When PtS2 (P-3m1) is measured, the density is 7.66 g/cm³ (298 K) and the cohesive energy is 4.25 eV per atom (heats of formation). We ran r2SCAN+rVV10 on 1T-PtS2 and found that its crystallographic density D_x is 7.68 g/cm3, its energy relative to the most stable decomposition products is -99 meV per atom and its cohesive energy is 4.54 eV per atom. As measured, F2OSn (cubic) has a density of 4.77 g/cm³. We ran rev-vdW-DF2 on F2OSn [Imma, No. 74] and found that its crystallographic density D_x is 4.80 g/cm3 and its energy relative to the most stable decomposition products is 61 meV per atom. Measurements on Bi2OS2 (P4/nmm) find an optical gap of 0.99 eV (from a Tauc plot that assumes a direct transition, at an unstated temperature, by diffuse reflectance, on a powder). When Bi2OS2 [P4/nmm, No. 129] is calculated with evGW0, the calculated E_g is 1.3 eV. We ran r2SCAN meta-GGA on CdNa2Pb [F-43m, No. 216] and found that its solar absorptivity of a planar surface is 44 %, its plasmonic FOM (−Re ε/Im ε) at 555 nm is 0.28, its reflectance (555 nm) is 71 %, its visible light transmittance of a film 10 nm thick is 10 %, its variation of reflectance R with polarisation at 555 nm is 0 points and its principal plasma energy ratio ħω_p,mid/ħω_p,max is 1. When Bi2O6Sr [P-31m, No. 162] (temperature: 300) is calculated with Boltzmann equation in PET-MAD, on a structure that the potential relaxed and DFT didn't, the proportion of lattice thermal conductivity due to interband phonon tunnelling at 300 K (Boltzmann transport, machine-learned interatomic potential) is 3 %, the four-phonon scattering rate normalized to the total rate for heat-carrying phonons at 300 K (BTE with MLP force constants) is 5 % and the Λ at κ_cum/κ_L = 0.5 (MLP-based phonon BTE, 300 K) is 36.8 nm. We ran r2SCAN+rVV10 on Cl2H4Y3 [P-3m1, No. 164] and found that its magnetic moment per atom is 0.0 Bohr magnetons per atom. We ran r2SCAN with independent particles and HSE06's gap, where absorption reaches 1 per μm on Be2MgN2 [P-3m1, No. 164] (remark: by direct transitions alone, 1.19 eV above the indirect gap) and found that its absorption onset (α = 1 μm⁻¹) is 6.59 eV. We ran r2SCAN meta-GGA on Ca2O4Ti [Pmc21, No. 26] and found that its m*_e along the lightest axis is 0.54 m₀, its conduction-band density of states effective mass is 2.10 m₀, its splitting between the lowest and next conduction bands at the conduction band minimum is 0.02 eV, its smallest vertical gap to the next band up among states near the conduction band edge is 0.00 eV, its splitting between the spin-up and spin-down conduction band minima is 0.00 eV and its effective hole mass m_h* along the direction of smallest mass is 5.76 m₀. When AlHgS2 [C2/m, No. 12] is calculated with HSE06 hybrid DFT, the calculated E_g (direct) is 3.25 eV. When O2Te (P41212) is measured, the static permittivity is 23.4 (single crystal, 298 K). When beta-O2Te [Pbca, No. 61] is calculated with HSE06 hybrid DFT, the static dielectric constant ε_0 is 12. Experimentally, CaGeO3 (perovskite, Pnma) has a density of 5.17 g/cm³. We ran r2SCAN meta-GGA on CaGeO3 [R-3c] and found that its crystallographic density D_x is 5.15 g/cm3 and its cohesive energy is 5.36 eV per atom. When CaIrO3-type Al2O3 [Cmcm, No. 63] is calculated with r2SCAN meta-GGA, the calculated Kane energy parameter of the lowest vertical band-to-band transition is 3.32 eV. We ran r2SCAN meta-GGA on CaFeLiSb2 [P21/c, No. 14] and found that its crystallographic density D_x is 4.54 g/cm3, its energy relative to the most stable decomposition products is 111 meV per atom and its cohesive energy is 3.24 eV per atom. We ran r2SCAN, averaged at 300 K on TlAlO2 [Fd-3m] and found that its average hole effective mass is 2.16 m₀. When AgCdSe2Tl [P2/m, No. 10] is calculated with r2SCAN+rVV10, the formation energy from the elements is -0.4 eV per atom. We ran r2SCAN+rVV10 on Hf5N4Se4 [P2/m, No. 10] and found that its mean atomic volume is 17 Å³ per atom.